rhombohedral yttrium monoaluminate (YAlO3) [R32, #155] | GGA-PBE | shear modulus (Hill average): 73.43 GPa | Young's modulus (Hill average): 192.7 GPa | elastic constant C11: 302.5 GPa | elastic constant C12: 145.2 GPa | elastic constant C13: 111.7 GPa
cubic Sr2HfGeO6 [Fm-3m, #225] | MACE-MPA-0 (machine-learned potential) | shear modulus (Hill average): 100.0 GPa | Young's modulus (Hill average): 249.7 GPa | elastic constant C11: 297.8 GPa | elastic constant C12: 99.04 GPa | elastic constant C44: 100.4 GPa | Poisson's ratio (Hill average): 0.248
tetragonal Cd4TeSe2S [P-42m, #111] | r²SCAN | shear modulus (Hill average): 14.92 GPa | Young's modulus (Hill average): 40.74 GPa | elastic constant C11: 61.89 GPa | elastic constant C12: 44.67 GPa | elastic constant C13: 44.90 GPa
monoclinic H2CdGeO4 [Pm, #6] | SevenNet-l3i5 (machine-learned potential) | shear modulus (Hill average): 53.34 GPa | Young's modulus (Hill average): 138.3 GPa
rhombohedral AlB12C2 [R-3m, #166] | PET-OMAD-S (machine-learned potential) | shear modulus (Hill average): 176.0 GPa | Young's modulus (Hill average): 404.9 GPa | elastic constant C11: 478.3 GPa | elastic constant C12: 113.4 GPa | elastic constant C13: 6.36 GPa | elastic constant C33: 529.3 GPa
orthorhombic MoPtNi [Imm2, #44] | PET-OMat-S (machine-learned potential) | shear modulus (Hill average): 103.4 GPa | Young's modulus (Hill average): 271.9 GPa | Poisson's ratio (Hill average): 0.314 | longitudinal speed of sound in a polycrystal: 5.240 km/s | transverse speed of sound in a polycrystal: 2.727 km/s | elastic Debye temperature: 377.7 K
hexagonal HfNbN2 [P-6m2, #187] | SevenNet-0 (machine-learned potential) | shear modulus (Hill average): 95.70 GPa | Young's modulus (Hill average): 258.8 GPa | elastic constant C11: 368.5 GPa | elastic constant C12: 231.2 GPa | elastic constant C13: 231.4 GPa | elastic constant C33: 541.1 GPa
1T-platinum disulphide | rVV10 | shear modulus (Hill average): 36.31 GPa | Young's modulus (Hill average): 88.94 GPa | elastic constant C11: 193.9 GPa | elastic constant C12: 58.20 GPa | elastic constant C13: 30.20 GPa
CaInGe [P-62m] | PET-OMAD-S (machine-learned potential) | shear modulus (Hill average): 18.26 GPa | Young's modulus (Hill average): 48.69 GPa | elastic constant C11: 71.03 GPa | elastic constant C12: 37.81 GPa | elastic constant C13: 36.79 GPa | elastic constant C33: 72.12 GPa
hexagonal boron monoarsenide (BAs) [P63/mmc, #194] | GFN1-xTB (tight binding) | shear modulus (Hill average): 38.93 GPa | Young's modulus (Hill average): 99.50 GPa | elastic constant C11: 399.3 GPa | elastic constant C12: 157.9 GPa | elastic constant C13: 0.21 GPa | elastic constant C33: 24.69 GPa [expt.: BAs (cubic, F-43m): Young's modulus 388 GPa (single crystal); BAs (zinc blende, F-43m): shear modulus 128 GPa (single crystal, from measured elastic constants)]
trigonal B2NP [P3m1, #156] | GGA-PBEsol | shear modulus (Hill average): 192.6 GPa | Young's modulus (Hill average): 449.2 GPa | elastic constant C11: 468.7 GPa | elastic constant C12: 93.30 GPa | elastic constant C13: 61.43 GPa | elastic constant C33: 664.0 GPa
monoclinic ordered AlP0.75As0.25 [Pm, #6] | PET-MAD-S 1.6+D3(BJ) (machine-learned potential) | shear modulus (Hill average): 46.38 GPa | Young's modulus (Hill average): 116.7 GPa | Poisson's ratio (Hill average): 0.258 | Vickers hardness (empirical estimate): 7.003 GPa | longitudinal speed of sound in a polycrystal: 7.200 km/s | transverse speed of sound in a polycrystal: 4.110 km/s
B2 RuHf [Pm-3m] | PET-MAD-S 1.6 (machine-learned potential) | shear modulus (Hill average): 85.97 GPa | Young's modulus (Hill average): 217.0 GPa | elastic constant C11: 322.3 GPa | elastic constant C12: 67.01 GPa | elastic constant C44: 65.66 GPa | Poisson's ratio (Hill average): 0.262
tetragonal zirconium orthogermanate (ZrGeO4) [I-4m2, #119] | MACE-MPA-0 (machine-learned potential) | shear modulus (Hill average): 53.07 GPa | Young's modulus (Hill average): 143.7 GPa | elastic constant C11: 256.5 GPa | elastic constant C12: 108.1 GPa | elastic constant C13: 129.5 GPa | elastic constant C33: 229.0 GPa
monoclinic In2Ga3AlP6 [Cm, #8] | GFN1-xTB (tight binding) | shear modulus (Hill average): 34.70 GPa | Young's modulus (Hill average): 89.57 GPa | Poisson's ratio (Hill average): 0.291 | Vickers hardness (empirical estimate): 5.239 GPa | longitudinal speed of sound in a polycrystal: 5.507 km/s | transverse speed of sound in a polycrystal: 2.991 km/s
cubic Li2InPb [Fm-3m, #225] | PET-OMat-S (machine-learned potential) | shear modulus (Hill average): 14.76 GPa | Young's modulus (Hill average): 37.86 GPa | elastic constant C11: 39.41 GPa | elastic constant C12: 23.79 GPa | elastic constant C44: 22.57 GPa | Poisson's ratio (Hill average): 0.282
monoclinic Mg4SnSiO8 [P2/m, #10] | MACE-MPA-0 (machine-learned potential) | shear modulus (Hill average): 89.13 GPa | Young's modulus (Hill average): 221.5 GPa | Poisson's ratio (Hill average): 0.243 | longitudinal speed of sound in a polycrystal: 7.866 km/s | transverse speed of sound in a polycrystal: 4.585 km/s | elastic Debye temperature: 693.5 K
CuPt-ordered GaP0.5As0.5, on the lattice of Al2PAs | PET-MAD-S 1.6 (machine-learned potential) | shear modulus (Hill average): 44.19 GPa | Young's modulus (Hill average): 108.6 GPa | elastic constant C11: 133.5 GPa | elastic constant C12: 37.28 GPa | elastic constant C13: 29.13 GPa | elastic constant C33: 143.3 GPa
rhombohedral Cs4PtPdF12 [R-3m, #166] | PET-MAD-S 1.6 (machine-learned potential) | shear modulus (Hill average): 12.87 GPa | Young's modulus (Hill average): 31.16 GPa | elastic constant C11: 35.82 GPa | elastic constant C12: 8.74 GPa | elastic constant C13: 9.77 GPa | elastic constant C33: 33.19 GPa
tetragonal LaCrAsS [P4/nmm, #129] | PET-OMat-S (machine-learned potential) | shear modulus (Hill average): 14.38 GPa | Young's modulus (Hill average): 38.70 GPa | Poisson's ratio (Hill average): 0.346 | longitudinal speed of sound in a polycrystal: 3.418 km/s | transverse speed of sound in a polycrystal: 1.660 km/s | elastic Debye temperature: 193.3 K
trigonal CaCdCo5Zn5 [P3m1, #156] | MACE-MPA-0 (machine-learned potential) | shear modulus (Hill average): 39.79 GPa | Young's modulus (Hill average): 104.1 GPa | elastic constant C11: 138.8 GPa | elastic constant C12: 62.96 GPa | elastic constant C13: 61.15 GPa | elastic constant C33: 169.7 GPa
cubic lead monoselenide (PbSe) [Fm-3m, #225], on the lattice of PbS | PET-MAD-S 1.6 (machine-learned potential) | shear modulus (Hill average): 26.99 GPa | Young's modulus (Hill average): 72.09 GPa | elastic constant C11: 173.9 GPa | elastic constant C12: 22.64 GPa | elastic constant C44: 11.21 GPa | Poisson's ratio (Hill average): 0.336 [expt.: unstrained PbSe (Fm-3m): shear modulus 25.4 GPa, Young's modulus 64.3 GPa (polycrystal, resonant ultrasound spectroscopy), C12 19.3 GPa (300 K), C44 15.91 GPa (298 K), Poisson's ratio 0.28; unstrained PbSe (cubic, Fm-3m): C11 124 GPa]
hexagonal K2LiAs [P63/mmc, #194] | PET-MAD-S 1.6 (machine-learned potential) | shear modulus (Hill average): 10.77 GPa | Young's modulus (Hill average): 26.44 GPa | elastic constant C11: 35.31 GPa | elastic constant C12: 14.87 GPa | elastic constant C13: 9.52 GPa | elastic constant C33: 17.82 GPa
orthorhombic Nb2V3Mo3 [Pmm2, #25] | PET-OMat-S (machine-learned potential) | shear modulus (Hill average): 43.64 GPa | Young's modulus (Hill average): 122.1 GPa
Fe8CoNi3 [P-3m1] | SevenNet-0 (machine-learned potential) | shear modulus (Hill average): 67.66 GPa | Young's modulus (Hill average): 186.7 GPa | elastic constant C11: 388.4 GPa | elastic constant C12: 213.4 GPa | elastic constant C13: 164.0 GPa | elastic constant C33: 478.4 GPa
orthorhombic Si3GeSn2 [Imm2, #44] | LDA | shear modulus (Hill average): 44.28 GPa | Young's modulus (Hill average): 110.0 GPa | Poisson's ratio (Hill average): 0.242 | Vickers hardness (empirical estimate): 6.687 GPa | longitudinal speed of sound in a polycrystal: 5.335 km/s | transverse speed of sound in a polycrystal: 3.112 km/s
orthorhombic ordered Ga0.5Al0.5As [Pmn21, #31] | PET-MAD-S 1.6 (machine-learned potential) | shear modulus (Hill average): 39.95 GPa | Young's modulus (Hill average): 100.0 GPa | Poisson's ratio (Hill average): 0.252 | Vickers hardness (empirical estimate): 6.032 GPa | longitudinal speed of sound in a polycrystal: 5.192 km/s | transverse speed of sound in a polycrystal: 2.989 km/s
ZrGeSi2O8 [Pm] | PET-OMAD-S (machine-learned potential) | shear modulus (Hill average): 144.5 GPa | Young's modulus (Hill average): 362.4 GPa
trigonal YIn2N3 [P-3m1, #164] | r²SCAN+rVV10 | shear modulus (Hill average): 100.3 GPa | Young's modulus (Hill average): 254.0 GPa | elastic constant C11: 341.7 GPa | elastic constant C12: 113.5 GPa | elastic constant C13: 96.79 GPa
Ti4C3N [Pm-3m] | PET-MAD-S 1.6 (machine-learned potential) | shear modulus (Hill average): 182.0 GPa | Young's modulus (Hill average): 441.1 GPa | elastic constant C11: 530.9 GPa | elastic constant C12: 117.2 GPa | elastic constant C44: 167.1 GPa | Poisson's ratio (Hill average): 0.212
monoclinic C11Si [Cm, #8] | PET-OMat-S (machine-learned potential) | shear modulus (Hill average): 354.2 GPa | Young's modulus (Hill average): 796.0 GPa
ZnCdCo4O8 [F-43m] | CHGNet 0.3.0 (machine-learned potential) | shear modulus (Hill average): 27.22 GPa | Young's modulus (Hill average): 75.94 GPa | elastic constant C11: 148.7 GPa | elastic constant C12: 106.8 GPa | elastic constant C44: 32.39 GPa | Poisson's ratio (Hill average): 0.395